First-principles data

Mn2Ca2O5 [Pbam] / MACE-MPA-0 (machine-learned potential) (remark: not the ground state) / average volume per atom 12.2 Å^3/atom
K3SbS4 [Cmc21] / DFT-PBE / average volume per atom 30.8 Å^3/atom [experiment: volume = 29.12 Å³/atom (diffraction)]
MgAlCH [P4/mmm], -1.5% uniaxial strain along [110] / SevenNet-0 (machine-learned potential) (remark: doubtful: it relaxed to a cell whose proportions differ from the given one's by over 8%) / average volume per atom 9.5 Å^3/atom
Co2Rb4O5 [C2/c] / PBE+U / average volume per atom 20.3 Å^3/atom
Zr2BiKO6 [Pmm2], uniaxially strained by +2.4% along [010] / DFT-PBE / average volume per atom 15.0 Å^3/atom
NaZnP [P4/nmm], -1.5% uniaxial strain along [001] / DFT-PBE / average volume per atom 19.0 Å^3/atom
ordered W0.5Mo0.5O3 [Pm], uniaxially strained by -2.4% along [010] / rVV10 / average volume per atom 12.9 Å^3/atom
CsCl-type MnPd / DFT-PBEsol (remark: not the ground state) / average volume per atom 14.5 Å^3/atom [experiment: volume = 15.63 Å³/atom (diffraction)]
SnFe2SrO6 [P4/mmm], at 1.5 GPa / SevenNet-l3i5 (machine-learned potential) / average volume per atom 11.6 Å^3/atom
Hg6Se5Te [P3m1] / Stillinger-Weber (force field) / average volume per atom 29.0 Å^3/atom
Hf2VNi [P4/mmm] / MACE-MPA-0 (machine-learned potential) / average volume per atom 17.0 Å^3/atom
ZrTiO4 [Cmmm], -0.5% biaxial strain in the (001) plane / PET-OMAD-S (machine-learned potential) / average volume per atom 11.4 Å^3/atom
ferroelectric CsH2PO4, -0.8% biaxial strain parallel to (001) / PBE+D3(BJ) / average volume per atom 14.8 Å^3/atom [experiment: unstrained CsH2PO4 (P21): volume = 14.64 Å³/atom (diffraction)]
beta-Si3N4, uniaxially strained by -0.5% along [0001] / DFT-r2SCAN / average volume per atom 10.4 Å^3/atom [experiment: unstrained Si3N4 (P63/m): volume = 10.40 Å³/atom (295 K, diffraction)]
Cu3TaSe2S2 [Cmm2] / PET-MAD-S 1.6 (machine-learned potential) / average volume per atom 21.8 Å^3/atom
Cs6O2ICl [P-6m2] / DFT-PBE / average volume per atom 41.3 Å^3/atom
delafossite CuTaN2 [R-3m], -1% uniaxial strain along [1-100] / PET-OMAD-S (machine-learned potential) / average volume per atom 12.1 Å^3/atom [experiment: unstrained CuTaN2 (R-3m): volume = 12.38 Å³/atom (293 K, diffraction)]
B20 RuSi / DFT (LDA) / average volume per atom 12.8 Å^3/atom
H2TeO3 [P1], at 5 GPa / DFT-r2SCAN / average volume per atom 9.6 Å^3/atom
LuLaSi2O7 [C2] / PET-OMAD-S+D3(BJ) (machine-learned potential) / average volume per atom 13.5 Å^3/atom
BiSb [R3m] / PBE+D3+SOC / average volume per atom 33.7 Å^3/atom
PtCo3GeSi3 [Pm], +2.4% biaxial strain in the (001) plane / DFT-r2SCAN / average volume per atom 13.0 Å^3/atom
ordered Ge0.875Si0.125 [P3m1] / DFT-PBEsol / average volume per atom 22.5 Å^3/atom
In6ZnGeN8 [P3m1] / DFT-PBE / average volume per atom 15.0 Å^3/atom
Fe2CoPd [P4/mmm] / DFT-PBE / average volume per atom 12.7 Å^3/atom
L12 Pd3Fe [Pm-3m] / DFT-PBE / average volume per atom 14.7 Å^3/atom
Mg2BaP2 [P-3m1], +2.25% biaxial strain parallel to (0001) / WC / average volume per atom 25.4 Å^3/atom
Mg2SiGeO6 [R3] / rigid-ion Morse (force field) / average volume per atom 9.6 Å^3/atom
Bi2Sr2O4BrCl [Amm2], -0.75% biaxial strain parallel to (001) / PET-MAD-S 1.6 (machine-learned potential) / average volume per atom 20.6 Å^3/atom
ordered Cd0.8Zn0.2Se [Imm2] / Stillinger-Weber (force field) / average volume per atom 26.6 Å^3/atom
ordered Al0.25Ga0.75Sb [P-43m], uniaxially strained by -2.4% along [111] / DFT-PBE / average volume per atom 29.7 Å^3/atom
In2Ge2O7 [Fd-3m] / PET-MAD-S 1.6 (machine-learned potential) / average volume per atom 10.5 Å^3/atom [experiment: In2Ge2O7 (C2/m): volume = 12.73 Å³/atom (300 K, diffraction)]